According to r2SCAN meta-GGA, CrB-type CaSi has a volume per atom of 23.7 Å^3/atom. Experiment gives it a volume of 24.22 Å³/atom (diffraction).
At the r²SCAN+rVV10 level, Cs2TiOF4 (P4mm, no. 99) shows a calculated density of 3.99 g cm⁻³, an E_compound − E_competing phases of -8 meV atom⁻¹ and a cohesive energy per atom of 5.01 eV atom⁻¹.
At the r2SCAN meta-GGA level, IrP2 (P21/c) shows a volume per atom of 15.3 Å^3/atom.
At the HSE06 hybrid DFT level, Ba2HfS4 (I4/mmm, no. 139) shows an E_form of -2.14 eV atom⁻¹.